First-principles data

At the HSE level, aluminum phosphate (AlPO4) (I-4, No. 82) shows a theoretical band gap of 7.65 eV. Measurements on AlPO4 (phase not stated) find an optical gap of 8.1 eV. At the r²SCAN level, GeReV6 (Pm-3, No. 200) shows a volume of 13.5 Å³ per atom. According to r²SCAN, LiN2Os (P6_3/mmc, No. 194) has a magnetic moment of 0.00 μB per atom. At the DD-r2SCANH with spin-orbit coupling level, BaBeF4 (Pnma) shows an excess of the least direct gap over the band gap by DD-r2SCANH of 0.00 eV. According to r2SCANh, SrCaGe (Pnma) has a band gap by r2SCANh of 1.09 eV. At the r2SCAN+U level, Cl6KMn4N (Pma2, No. 28) shows a theoretical band gap of 3.16 eV. At the GGA-PBE level, AgBiCr2O8 (I-4) shows a formation energy of -1.45 eV per atom. At the r2SCAN+U, with Eu²⁺ and U = 5 eV level, Eu2RhPd (Fm-3m) shows a position of the lowest empty 4f level by r2SCAN+U of 9.3 eV and a position of the highest filled 4f level by r2SCAN+U of -0.8 eV. At the r²SCAN level, CaCu5-type Cu5Eu shows a bulk modulus of 102 GPa. At the a study of an altermagnet's splitting in HSE06 (with r2SCAN's k-mesh correction) level, BaH6V2 (Fd-3m, No. 227) shows a mean altermagnetic splitting in HSE06 of 0.131 eV. According to r2SCAN+rVV10, BiIrS (Pca21) (no spin) has a theoretical band gap of 0.81 eV. At the r2SCAN, of the electrons alone level, AgClN (Fddd, No. 70) shows a refractive index of 1.768 and a birefringence of 0.094. At the r2SCAN+rVV10 level, Ag2AsKSe4 (I-42m, No. 121) shows a magnetic moment of 0.00 μB per atom. At the r²SCAN level, InSe2Ta (P-6m2, No. 187) shows a theoretical band gap of 0.00 eV. According to GGA-PBE, O4Pd3Tl (Fm-3m, No. 225) has a formation energy of -0.60 eV per atom. At the HSE level, lutetium oxysulfide (Lu2O2S) (P-3m1, No. 164) shows a theoretical band gap of 4.18 eV. Measurements on it find an optical gap of 4.48 eV (at an unstated temperature, by diffuse reflectance, on a powder). According to r²SCAN, BrH2O2Sc (C2/m, No. 12) has a density of 2.93 g/cm³, an energy above competing phases of 20 meV/atom and a cohesive energy of 4.67 eV/atom. According to HSE06 with spin-orbit coupling, KLi2Bi (Fm-3m) has a band gap by HSE06 with spin-orbit coupling of 0.61 eV and an inversion energy by HSE06 (negative if inverted) of 0.61 eV. At the r²SCAN level, RbBaLaWO6 (R3) shows a formation energy of -2.90 eV per atom. At the r2SCANh level, F6FeMg (P-1, No. 2) shows a formation energy of -2.84 eV per atom. At the r²SCAN level, B2EuO6Si (R-3, No. 148) (remark: the magnetic order is undecided) shows a magnetic moment of 0.70 μB per atom. At the PBEsol+DMFT at 600 K level, LiO6V3 (Pnnm, No. 58) (double counting: following, kelvin: 600) shows a magnetic ions' share of the states at the poorer edge of the gap by DMFT, taken as 0 if there is no gap or a wide band sets it of 76 %. At the r²SCAN level, MnNiSi (F-43m, No. 216) shows a density of 5.81 g/cm³, a cohesive energy of 4.51 eV/atom and a states at Fermi level of 0.44 per eV per atom. According to r2SCAN+rVV10, BaNi3Si3Zn2 (Cmcm, No. 63) has a formation energy of -0.43 eV per atom. At the r²SCAN level, rhombohedral barium titanate shows a shear modulus of 52 GPa and a Young's modulus of 135 GPa. Experimentally, BaTiO3 (P4mm) has a Young's modulus of 110 GPa (ceramic, poled). Experimentally, BaTiO3 (tetragonal, P4mm) has a shear modulus of 67 GPa (293 K, polycrystal average from single-crystal data). At the r²SCAN level, HfO6Sr2Ti (P2_1/c, No. 14) shows a volume of 12.8 Å³ per atom. At the r2SCAN+rVV10 level, KSe2Zr (R-3m, No. 166) shows a formation energy of -1.58 eV per atom. According to HSE, Bi2S2BrCl (Pmm2) has a theoretical least direct gap of 2.29 eV. At the r²SCAN level, AlSnSr (P3m1, No. 156) shows a formation energy of -0.51 eV per atom. At the HSE level, AlLa2NO3 (I4mm, No. 107) shows a theoretical band gap of 2.20 eV. According to r²SCAN, AlCrP2 (I-42d, No. 122) has a volume of 20.3 Å³ per atom. According to PBEsol+DMFT at 600 K with a fixed double counting, paramagnetic, VTeSe (P3m1) (double counting: fixed, kelvin: 600) has a paramagnet's gap by DMFT of 0.0 eV, a mass enhancement by DMFT of 2.1, an electronic heat capacity coefficient γ by DMFT, per formula unit of 22.8 mJ/(mol K²), a paramagnet's largest lasting local moment along one axis by DMFT of 1.1 μB and a largest instantaneous local moment along one axis by DMFT of 2.11 μB.